First-principles data

formula; symmetry; case; method; remark; result; experiment
Bi4S3OCl4; P3m1; -; SevenNet-l3i5 (machine-learned potential); doubtful: it includes the strain energy of another functional's geometry; heat of formation -0.7 eV/atom; -
Ni2Co3Pd; P-6m2; -; PET-OMat-S (machine-learned potential); -; cell volume per atom 12 Å³ per atom; -
scandium gallium nitride ScGa4N5; I4/m; -; PBEsol; -; heat of formation -0.5 eV/atom; -
barium strontium hafnium oxide BaSrHf2O6; R3; shear strain of +1.5% between the [0001] and [11-20] directions; DD-RSH-CAM; -; computed bandgap 7.5 eV; -
NaMgSbO4; I-4; under 20 GPa; HSE06; -; softest optical mode frequency at q = 0 (negative if unstable) 181.2 cm⁻¹; -
TiMoInC; P-6m2; -; r2SCAN; -; "density 7.670 g/cc; mean NN distance 2.328 Å; lattice parameter a 3.105 Å; cell length c 14.04 Å; ⟨d⟩ from the Mo site to its 3 NNs 2.133 Å"; -
aluminum tantalum oxide AlTaO4; F-43m; keeping the GaTaO4 lattice; PBEsol; -; low-frequency dielectric constant 4; -
K2H2Te; C2/c; -; PBEsol+SOC; doubtful; m_h* (harmonic average over directions) 1.822 m_0; -
Ga3AsSb2; P3m1; under 6 GPa; HSE06; -; cell volume per atom 25 Å³ per atom; -
Sn2Pb2S3Se; Pmmm; -; PBEsol; -; heat of formation -0.5 eV/atom; -
ZnAl2O4 spinel; Fd-3m; -; SCAN0; -; computed E_g^dir 7.128 eV; -
NbO; R-3m; -; r2SCAN; -; cell volume per atom 11 Å³ per atom; NbO (Pm-3m): volume = 12.44 Å³/atom (diffraction)
Mg2CdSe2Te; Cmc21; -; r2SCAN; -; heat of formation -1.1 eV/atom; -
NaMoTl2F6; Fm-3m; +1% biaxial strain in the (111) plane; LDA; -; highest spin magnetic moment among all atomic sites 2.520 μ_B; -
antifluorite Mg2Si; -; uniaxially strained by +1.2% along [001]; WC; without LO-TO splitting; top zone-centre optical mode 275 cm⁻¹; unstrained Mg2Si (Fm-3m): highest zone-centre phonon = 267 cm⁻¹ (at 300 K)
titanium tantalum copper germanide TiTaCu2Ge4; P4mm; -; TPSS; doubtful: it includes the strain energy of another functional's geometry; heat of formation -0.3 eV/atom; -
strontium tungsten oxide Sr3W2O9; R-3m; keeping the Ba3W2O9 lattice; DD-RSH-CAM; -; computed bandgap 5.2 eV; -
Ba4AsTe2I; I4/mmm; -; PBEsol; without LO-TO splitting; top zone-centre optical mode 147 cm⁻¹; -
Sn2Ge2S3Se; Cm; -2% biaxial strain in the (001) plane; PBEsol; -; softest optical mode frequency at q = 0 (negative if unstable) 31.05 cm⁻¹; -
cadmium mercury zinc sulfide Cd2Hg2ZnS5; R3m; under biaxial strain of +1.5% in the (0001) plane, other dimensions fixed; HSE06; -; "mean NN distance 2.514 Å; minimum first-shell distance around S 2.355 Å; longest S–neighbour distance in the first coordination sphere 2.570 Å"; -
Mo2STe3; P-3m1; (0001) in-plane biaxial strain of -2%; rVV10; -; cell volume per atom 24 Å³ per atom; -
intermetallic NbTa2Mo; Fm-3m; keeping the NbW2Mo lattice; HSE06; -; computed bandgap 0.0 eV; -
Y2GeS; R-3m; -; WC; -; cell volume per atom 23 Å³ per atom; -
LaCoSi2; Cmcm; -; rVV10; -; "N(E) within ~0.2 eV of E_F 0.573 states/eV per atom; spin polarization around the Fermi energy 21.52 %; highest spin magnetic moment among all atomic sites 0.517 μ_B"; -